Task: estimate the r2SCAN+U+rVV10 result for W2MoO7 (P21/c).
Answer: calculated direct band gap 0.48 eV

Q: What does r2SCAN give for a (103) slab of thorium sesquiselenide (P42/nmc, No. 137)?
A: The surface energy is 0.62 J m⁻².

Q: What does r2SCAN give for the hafnium tantalum arsenide Hf5TaAs3 (Pnnm, No. 58)?
A: The mean atomic volume is 19.1 Å³ per atom.

Task: estimate the r2SCAN+rVV10 result for the tantalum tin arsenide Ta4SnAs5 (Cm, No. 8).
Answer: mean atomic volume 18.0 Å³ per atom

Task: estimate the HSE06 result for PON (I212121).
Answer: calculated VBM–CBM gap 6.69 eV

Q: What does r2SCAN give for Fe2PdSn intermetallic (P21/m, No. 11) (remark: the magnetic order is undecided)?
A: The net spin moment is 1.35 μB/atom.

Q: What does r2SCAN give for Zr4Os8Si3B (Pm-3m, No. 221)?
A: The density is 13.87 g/cm^3, the E_compound − E_competing phases is 427 meV atom⁻¹, the atomization energy per atom is 6.97 eV/atom and the DOS at EF is 0.38 per eV per atom.

Q: What does r2SCAN give for KSrTiRuO6 (Pmmm, No. 47)?
A: The calculated VBM–CBM gap is 1.25 eV.

Q: What does r2SCAN give for the zinc manganese sulfide ZnMn3S4 (Pmn21, No. 31)?
A: The G is 20 GPa and the modulus of elasticity is 55 GPa.

Q: What does r2SCAN+DMFT at 600 K with a fixed double counting give for the titanium vanadium sulfide TiVS2 (P-3m1, No. 164) (double counting: fixed, kelvin: 600)?
A: The smaller of the magnetic-ion shares of the valence and conduction band edge states in DMFT, taken as 0 when no gap exists or a wide band sets it is 0.00 %.

Task: estimate the PBEsol+DMFT at 600 K with a fixed double counting, paramagnetic result for the lanthanum cobalt silicide LaCoSi (P4/nmm, No. 129) (double counting: fixed, kelvin: 600).
Answer: DMFT gap in the paramagnetic phase 0.0 eV, m*/m_band (DMFT) 1.60, Sommerfeld constant per formula unit calculated within DMFT 11.5 mJ/(mol K²), maximum persistent local moment μ_loc (one Cartesian component, paramagnetic DMFT) 0.30 μB and largest equal-time local moment ⟨m_z²⟩^(1/2) from dynamical mean-field theory (DMFT) 1.43 μB

Task: estimate the HSE06 result for the cesium iron molybdenum oxide CsFeMoO5 (Pnma, No. 62).
Answer: calculated direct band gap 4.20 eV

Task: estimate the HSE06 result for calcium metaplumbate (Pnma, No. 62).
Answer: calculated direct band gap 1.71 eV and calculated E_gap with SO coupling 1.69 eV

Q: What does HSE06 give for the copper cadmium oxide Cu2CdO4 (Fd-3m, No. 227)?
A: The calculated direct band gap is 1.83 eV.

Task: estimate the r2SCAN result for Be2InSi2N5 (P21).
Answer: net spin moment 0.00 μB/atom

Task: estimate the r2SCAN result for ScNb3Fe8 (P3m1).
Answer: mean atomic volume 13.9 Å³ per atom

Task: estimate the r2SCAN result for the rubidium sodium zinc selenide RbNaZn2Se3 (Pccn, No. 56) (treated as non-magnetic).
Answer: ΔEf -1.08 eV/atom

Q: What does r2SCAN give for LaAlO3 (P63/mmc)?
A: The net spin moment is 0.00 μB/atom.

Task: estimate the r2SCAN result for a (0001) slab of sodium lithium gallium germanide NaLiGaGe (P-3m1, No. 164).
Answer: surface energy 0.12 J m⁻²

Task: estimate the r2SCAN+rVV10 result for Be3As2 (I-42d).
Answer: ΔEf -0.17 eV/atom

Q: What does r2SCAN+rVV10 give for ruthenium diantimonide (I4/mcm, No. 140) (treated as non-magnetic)?
A: The mean atomic volume is 19.9 Å³ per atom.
In experiments on RuSb2 (Pnnm), the volume is 21.05 Å³/atom (diffraction).

Task: estimate the PBEsol+DMFT at 600 K with a fixed double counting result for D019 Co3Pt (double counting: fixed, bands: pbesol, kelvin: 600).
Answer: smaller of the magnetic-ion shares of the valence and conduction band edge states in DMFT, taken as 0 when no gap exists or a wide band sets it 0.00 %

Task: estimate the r2SCAN result for a (01-12) slab of CuAuGa2Al2 intermetallic (R-3m, No. 166).
Answer: surface energy 1.06 J m⁻²

Q: What does r2SCAN give for the strontium lutetium oxide Sr3Lu2O6 (C2/m, No. 12)?
A: The mean atomic volume is 16.2 Å³ per atom.